Calculated properties

compound	space group	case	measured	method	antiferromagnetic ordering temperature T_N by total-energy mapping [K]
KFeO₂	Pna2₁, #33	transition: Néel	KFeO2 (Pbca): Néel temperature 983 K	r²SCAN+U+rVV10 fit to orders, Monte Carlo	786
VReCl₆	P312, #149	-	-	r²SCAN+U fit to orders, Monte Carlo	101
VPS₃	Cmc2₁, #36	transition: Néel	-	r²SCAN fit to orders, Monte Carlo	364
KCo₂F₆	Cm, #8	-	-	r²SCAN+U fit to orders, Monte Carlo	266
CoF₃	C2/c, #15	-	CoF3 (rhombohedral): Néel temperature 460 K (G-type)	r²SCAN+U fit to orders, Monte Carlo	371
Rb₂FeCl₄	I4/mmm, #139	-	-	r²SCAN+U+rVV10 fit to orders, Monte Carlo	66
KNiCoF6	P42/mmc	-	-	r²SCAN+U fit to orders, Monte Carlo	369
FeCrF₇	Imma, #74	transition: Néel	-	r²SCAN+U fit to orders, Monte Carlo	39
Fe₂VO₅	P4₁22, #91	transition: Néel	-	r²SCAN+U fit to orders, Monte Carlo	269
NaFeO₂	C2, #5	transition: Néel	NaFeO2 (β, orthorhombic, Pna21): Néel temperature 723 K	r²SCAN+U fit to orders, Monte Carlo	740
MnPdF₄	Pmn2₁, #31	-	-	r²SCAN+U fit to orders, Monte Carlo	215
CrOF	Pnma, #62	-	-	r²SCAN+U fit to orders, Monte Carlo	35
VTcCl₆	P3̄1c, #163	transition: Néel	-	r²SCAN+U+rVV10 fit to orders, Monte Carlo	115
LiNi₂FeO₄	I4/mmm, #139	-	-	r²SCAN+U fit to orders, Monte Carlo	289
KMn₃O₆	Cm, #8	transition: Néel	-	r²SCAN+U fit to orders, Monte Carlo	44
Fe2O(AsO4)	C2/c	transition: Néel	-	r²SCAN+U fit to orders, Monte Carlo	271
Mn2SeS	R3m	transition: Néel	-	r²SCAN fit to orders, Monte Carlo	127
SrMnP2	Amm2	transition: Néel	-	r²SCAN fit to orders, Monte Carlo	375
alpha-BiFeO₃	-	-	Néel temperature 645 K (rhombohedrally distorted perovskite)	r²SCAN+U fit to orders, Monte Carlo	545
Pb2FeTaO6	Amm2	transition: Néel	PbFe0.5Ta0.5O3 (alloy): Néel temperature 180 K (strongly sample dependent, magnetic susceptibility)	r²SCAN+U fit to orders, Monte Carlo	448
Co2PtS3	P42/mmc	-	-	r²SCAN+rVV10 fit to orders, Monte Carlo	312
FeF₄	P2₁/c, #14	transition: Néel	-	r²SCAN+U fit to orders, Monte Carlo	32
AuCrSe2	P63/mmc	transition: Néel	-	r²SCAN fit to orders, Monte Carlo	141
rutile-type MnF₂	-	transition: Néel	Néel temperature 67 K	r²SCAN+rVV10 fit to orders, Monte Carlo	101
Na3Fe4O7	P1	transition: Néel	-	r²SCAN+U fit to orders, Monte Carlo	564
alpha-Fe₂O₃	R3̄c, #167	-	Néel temperature 953 K (α, rhombohedral, canted sublattices)	r²SCAN+U fit to orders, Monte Carlo	785
RbMnFeCl₆	Pmmm, #47	-	-	r²SCAN+U+rVV10 fit to orders, Monte Carlo	429
Fe₂O(PO₄)	I4₁md, #109	transition: Néel	Fe2O(PO4) (α, Pnma): Néel temperature 218 K (magnetic measurements)	r²SCAN+U fit to orders, Monte Carlo	271
tetragonal KMnF₃	I4/mcm, #140	-	Néel temperature 86.6 K (by photopyroelectric calorimetry, on a single crystal)	r²SCAN+U fit to orders, Monte Carlo	80
MnCO₃	Pnma, #62	transition: Néel	MnCO3 (R-3c): Néel temperature 34.3 K (by adiabatic calorimetry, on natural crystals)	r²SCAN+U fit to orders, Monte Carlo	29
VOF₂	P4/nmm, #129	transition: Néel	-	r²SCAN+U fit to orders, Monte Carlo	53
brownmillerite-type Sr₂MnAlO₅	-	transition: Néel	-	r²SCAN+U fit to orders, Monte Carlo	40